Simulation summary

[DSH] K2LiAlH6 in Fm-3m: computed band gap = 4.65 eV
[DFT-HSE06] WTaTe₄ in Cmm2: computed band gap = 0.00 eV
[SCAN+rVV10] ZrHg₂Sb in I4̄m2: volume = 21.8 Å³ per atom
[SevenNet-0 (machine-learned potential)] Sc₃Au₂Al₄ in C2/m: bulk modulus = 81 GPa
[PET-MAD-S 1.6 (machine-learned potential)] Mg₂Ni₃Si Laves phase, uniaxial strain ε = -3% along [0001]: volume = 12.7 Å³ per atom
[DFT-HSE06] Zn₆SSe₂Te₃ in Aem2: computed band gap = 1.90 eV
[DFT-PBEsol] MoO3 in P6/mmm: volume = 10.5 Å³ per atom [experiment: MoO3 (Pnma): volume 12.68 Å³/atom (diffraction)]
[DFT-HSE06] NaCdPS₄ in I4̄: computed smallest direct gap = 4.506 eV, hole mass (harmonic mean over directions) = 1.622 m_e